CaGeMoO6 (space group P312) / PBE / minimum optical phonon frequency ω_min at the Γ point (imaginary modes negative): -45.16 cm^-1
ordered Mg0.5Cd0.5Se0.75Te0.25 (space group Cm), biaxially strained by +2.4% in the (001) plane, cell otherwise fixed / PBE / total energy per atom referenced to zero strain: 9.478 meV/atom / average in-plane stress (tensile positive): 2.053 GPa
HgIn (space group R-3m) / PET-OMAD-S (machine-learned potential) (remark: without LO-TO splitting) / highest phonon wavenumber at q = 0 (without LO–TO splitting): 134 cm^-1
cubic SrHfO3 (space group Pm-3m), at 4.5 GPa / HSE06 / computed lowest direct bandgap: 5.666 eV [measured: SrHfO3 (Pnma): band gap = 6.1 eV (film, spectroscopic ellipsometry)]
ordered Sn0.5Ge0.5Te (space group Fd-3m) / r2SCAN / formation enthalpy: -0.12 eV/atom
wurtzite BeO (space group P6_3mc) / PBE / computed band gap: 7.64 eV [measured: band gap = 10.6 eV (wurtzite)]
BAs (space group P-6m2) / HSE06@PBE / computed lowest direct bandgap: 1.092 eV [measured: BAs (F-43m): smallest direct gap = 4.12 eV (298 K, ellipsometry)]
Cd3ZnSSe3 (space group R3m) / PBE / atomic volume: 27.1 Å^3/atom
TiNbCN (space group P4/mmm) / SCAN / computed band gap: 0.00 eV
C40 CrSi2, at 4.5 GPa / r2SCAN / volumetric change: -1.946 %
tiemannite (HgSe), +2.4% (111) biaxial strain / PET-MAD-S 1.6 (machine-learned potential) (remark: without LO-TO splitting) / highest phonon wavenumber at q = 0 (without LO–TO splitting): 103 cm^-1 [measured: unstrained HgSe (F-43m): highest zone-centre phonon = 133 cm⁻¹ (90 K, Raman scattering)]
Li2MnCl4 (space group Fmmm), +1.5% (001) biaxial strain / PBEsol (remark: doubtful) / average electron effective mass: 8.06 m₀